{"formula": "monoclinic MoCrB₈", "sg": "C2/m", "case": "at 9 GPa", "xc": "PET-OMat-S (machine-learned potential)", "mean atomic volume [Å³ per atom]": 7.8}
{"formula": "orthorhombic Ti₂SiGe", "sg": "Pmmm", "xc": "PET-OMat-S (machine-learned potential)", "min. optical phonon freq. at Γ (imag. as negative) [cm⁻¹]": 86.67}
{"formula": "tetragonal SrSnO₃", "sg": "I4/mcm", "xc": "PBEsol", "mean atomic volume [Å³ per atom]": 13.3, "experiment": "SrSnO3 (Pnma): volume = 13.13 Å³/atom (diffraction)"}
{"formula": "tetragonal LaGaO₃", "sg": "I4/mcm", "case": "at 9 GPa", "xc": "PET-MAD-S 1.6 (machine-learned potential)", "mean atomic volume [Å³ per atom]": 11.2, "experiment": "LaGaO3 (Pnma) at ambient pressure: volume = 11.74 Å³/atom (diffraction)"}
{"formula": "WMo3", "sg": "R-3m", "xc": "WC", "DOS near E_F (about ±0.2 eV) [states/eV per atom]": 0.581, "average Fermi velocity [10⁵ m/s]": 7.496}
{"formula": "trigonal GaAlN₂", "sg": "P3m1", "case": "P3m1 order with 33% unlike pairs", "xc": "PBE", "calculated band gap [eV]": 2.60}
{"formula": "rhombohedral YSc₂Al₂Sb₅", "sg": "R3m", "xc": "MACE-MPA-0 (machine-learned potential)", "remark": "without LO-TO splitting", "highest Γ-point phonon frequency [cm⁻¹]": 206}
{"formula": "hexagonal SiO₂", "sg": "P6₂22", "case": "-1% uniaxial strain along [0001]", "xc": "r2SCAN", "calculated band gap [eV]": 6.30, "experiment": "unstrained SiO2 (phase not stated): band gap = 8.95 eV"}
{"formula": "Ge3SiO8", "sg": "P2/m", "xc": "revTPSS", "effective mass of electrons [m_0]": 0.26}
{"formula": "cubic YP", "sg": "F4̄3m", "xc": "PBEsol", "volumetric mass density [g/cm^3]": 3.304, "average nearest-neighbour interatomic distance [Å]": 2.695, "unit-cell parameter a [Å]": 6.223, "shortest Y nearest-neighbor distance [Å]": 2.695, "experiment": "YP (Fm-3m): density = 4.32 g/cm³ (X-ray)"}
{"formula": "hexagonal Au₃Sn", "sg": "P6̄m2", "case": "at 5 GPa", "xc": "LDA", "mean atomic volume [Å³ per atom]": 17.9}
{"formula": "hexagonal Pt₂Al", "sg": "P6₃/mmc", "xc": "SevenNet-l3i5 (machine-learned potential)", "bulk elastic modulus [GPa]": 198}
{"formula": "Zr2CN", "sg": "R-3m", "case": "+1% biaxial strain in the (0001) plane", "xc": "r2SCAN", "perpendicular strain ε_⊥ along the (0001) normal [%]": -0.580}
{"formula": "tetragonal Rb₂LiInCl₆", "sg": "P4/mmm", "xc": "PET-OMat-S (machine-learned potential)", "bulk elastic modulus [GPa]": 18}
{"formula": "tetragonal SnGeO₂", "sg": "P4/nmm", "case": "+3% biaxial strain in the (001) plane, other dimensions held", "xc": "HSE06@PBE", "calculated band gap [eV]": 1.79}
{"formula": "willemite-II Si3N4", "sg": "I-43d", "case": "at 6 GPa", "xc": "PBE0@PBE", "calculated smallest direct gap [eV]": 6.516, "experiment": "Si3N4 (Fd-3m) at ambient pressure: band gap = 4.85 eV (powder, soft X-ray emission and absorption)"}
{"formula": "tetragonal MgCdSe₂", "sg": "P4mm", "xc": "rev-vdW-DF2", "volumetric mass density [g/cm^3]": 4.223, "average nearest-neighbour interatomic distance [Å]": 2.664, "unit-cell parameter a [Å]": 5.239, "c lattice constant [Å]": 4.222, "average Mg-site bond length (4 nearest neighbors) [Å]": 2.647}
{"formula": "orthorhombic Ta₇WCN₅", "sg": "Amm2", "xc": "r2SCAN", "DOS near E_F (about ±0.4 eV) [states/eV per atom]": 0.344}
{"formula": "CsCl-type SrCd", "xc": "PBE+SOC", "DOS near E_F (about ±0.2 eV) [states/eV per atom]": 0.735, "average Fermi velocity [10⁵ m/s]": 5.507}
{"formula": "WSnS3Te", "sg": "P3m1", "xc": "PBE+D3(BJ)", "enthalpy of formation [eV/atom]": -0.31}
{"formula": "α-HgI₂", "case": "+2.4% biaxial strain in the (001) plane", "xc": "vdW-DF-cx", "remark": "doubtful: it relaxed to a cell whose proportions differ from the given one's by over 8%", "mean atomic volume [Å³ per atom]": 37.5, "experiment": "unstrained HgI2 (P42/nmc): volume = 39.46 Å³/atom (diffraction)"}
{"formula": "rhombohedral SnP₃", "sg": "R3̄m", "xc": "PET-OMat-S (machine-learned potential)", "mean atomic volume [Å³ per atom]": 21.4, "experiment": "volume = 20.65 Å³/atom (diffraction)"}
{"formula": "In2PSb", "sg": "P3m1", "case": "at 2 GPa", "xc": "PBE", "DOS near E_F (about ±0.2 eV) [states/eV per atom]": 0.039}
{"formula": "tetragonal BaCaHf₂O₆", "sg": "P4/mmm", "case": "at 9 GPa", "xc": "r2SCAN", "mean atomic volume [Å³ per atom]": 13.4}